{"formula": "yttrium tantalate", "sg": "#4", "case": "+1% biaxial strain in the (001) plane", "xc": "GGA-PBEsol", "computed min. direct gap [eV]": 3.193, "measured": "unstrained YTaO4 (C2/c): band gap 5.0 eV (transmittance)"}
{"formula": "LaNbO4", "sg": "P-4m2", "xc": "GW (G0W0 from PBE)", "computed min. direct gap [eV]": 3.061, "measured": "LaNbO4 (monoclinic fergusonite, C2/c): band gap 4.35 eV (powder, UV-vis diffuse reflectance)"}
{"formula": "GaY2BN4", "sg": "#156", "xc": "HSE06@PBE", "computed min. direct gap [eV]": 2.147}
{"formula": "SnMgO2", "case": "two-dimensional (2D) nanosheet", "xc": "HSE06@PBE", "computed min. direct gap [eV]": 3.987}
{"formula": "CdTeMoO6", "sg": "P-421m", "case": "-4.5% biaxial strain in the (001) plane", "xc": "HSE06@PBE", "computed min. direct gap [eV]": 4.428, "measured": "unstrained CdTeMoO6 (tetragonal, P-421m): band gap 3.59 eV"}
{"formula": "AuCo4GaS8", "sg": "#216", "case": "at 2 GPa", "xc": "B3LYP", "computed min. direct gap [eV]": 2.022}
{"formula": "silicon", "sg": "#12", "xc": "GGA-PBEsol", "computed min. direct gap [eV]": 0.444, "measured": "Si (Fd-3m): smallest direct gap 3.29 eV (at 300 K, by electroreflectance, on a single crystal)"}
{"formula": "Ga3Al3As5Sb", "sg": "#156", "case": "-2% biaxial strain in the (0001) plane", "xc": "r²SCAN", "computed min. direct gap [eV]": 0.392}
{"formula": "In2CS", "sg": "P3m1", "case": "+2% biaxial strain in the (0001) plane", "xc": "HSE06", "computed min. direct gap [eV]": 0.442}
{"formula": "anti-Ruddlesden-Popper Ba4Sb2O", "xc": "GGA-PBE", "computed min. direct gap [eV]": 0.662}
{"formula": "TiPtSi", "sg": "#216", "case": "-2.4% biaxial strain in the (001) plane", "xc": "r²SCAN", "computed min. direct gap [eV]": 1.859}
{"formula": "ordered Sn0.5Si0.5O2", "sg": "#65", "case": "at 2 GPa", "xc": "GGA-PBE", "computed min. direct gap [eV]": 1.937}
{"formula": "In2PBr", "case": "two-dimensional (2D) nanosheet, -1.2% biaxial strain in its plane", "xc": "PBE+D3(BJ)", "computed min. direct gap [eV]": 0.979}
{"formula": "In2AlN3", "sg": "#156", "case": "-1% biaxial strain in the (10-10) plane", "xc": "GGA-PBEsol", "computed min. direct gap [eV]": 0.179}
{"formula": "ordered LiCl0.5I0.5", "sg": "#99", "xc": "PBEsol0", "computed min. direct gap [eV]": 6.380}
{"formula": "ordered Ba0.5Sr0.5ZrO3", "sg": "#123", "case": "-2.4% biaxial strain in the (110) plane, other dimensions held", "xc": "HSE06@PBE", "computed min. direct gap [eV]": 5.343}
{"formula": "Pb2SbNbO6", "sg": "#38", "xc": "r²SCAN", "computed min. direct gap [eV]": 1.800}
{"formula": "HfC", "sg": "P63mc", "xc": "PBE0@PBE", "computed min. direct gap [eV]": 1.902}
{"formula": "ordered Hf0.25Zr0.5Ti0.25O2", "sg": "#21", "xc": "r²SCAN", "computed min. direct gap [eV]": 3.483}
{"formula": "platinum ditelluride", "case": "two-dimensional (2D) nanosheet, +0.75% uniaxial strain along a shortest lattice vector", "xc": "GGA-PBE", "computed min. direct gap [eV]": 0.986}
{"formula": "Ga3Al2B3N8", "sg": "#25", "xc": "HSE06@PBE", "computed min. direct gap [eV]": 3.084}
{"formula": "HfSnO4", "sg": "P-4m2", "case": "at 3 GPa", "xc": "GW (G0W0 from LDA)", "computed min. direct gap [eV]": 3.379}
{"formula": "ordered LiBr0.5I0.5", "sg": "#160", "xc": "B3LYP", "computed min. direct gap [eV]": 5.487}
{"formula": "ordered Sn0.75Ge0.25O2", "sg": "#71", "case": "+1% biaxial strain in the (100) plane", "xc": "TPSS", "computed min. direct gap [eV]": 1.104}
{"formula": "lutetium niobate", "sg": "#65", "xc": "HSE06@PBE", "computed min. direct gap [eV]": 4.329}
{"formula": "cubic indium arsenide", "sg": "#216", "case": "+2.4% biaxial strain in the (111) plane, other dimensions held", "xc": "B3PW91", "remark": "doubtful: the step to a band edge, which was taken from another method's bands, may not hold here", "computed min. direct gap [eV]": 0.471, "measured": "unstrained InAs (zinc blende, F-43m): band gap 0.42 eV"}
{"formula": "SnSi5C6", "sg": "#156", "case": "-4.5% uniaxial strain along [0001], other dimensions held", "xc": "HSEsol", "computed min. direct gap [eV]": 3.210}
{"formula": "wurtzite MgTe", "sg": "P63mc", "case": "-4.5% biaxial strain in the (0001) plane", "xc": "r²SCAN", "computed min. direct gap [eV]": 3.036, "measured": "unstrained MgTe (β, wurtzite, P63mc): band gap 3.49 eV (direct)"}
{"formula": "Na3Ag2Cl5", "sg": "#12", "xc": "AM05", "computed min. direct gap [eV]": 2.854}
{"formula": "cubic lead zirconate", "xc": "HSE06", "computed min. direct gap [eV]": 3.503}
{"formula": "B3 aluminum arsenide", "case": "-0.75% biaxial strain in the (001) plane", "xc": "GW (G0W0 from LDA)", "computed min. direct gap [eV]": 2.345, "measured": "unstrained AlAs (F-43m): smallest direct gap 3.0 eV (298 K)"}
{"formula": "Na2CdSnSe4", "sg": "#121", "case": "on the lattice of Na2CdSnTe4", "xc": "HSE06@PBE", "computed min. direct gap [eV]": 2.101}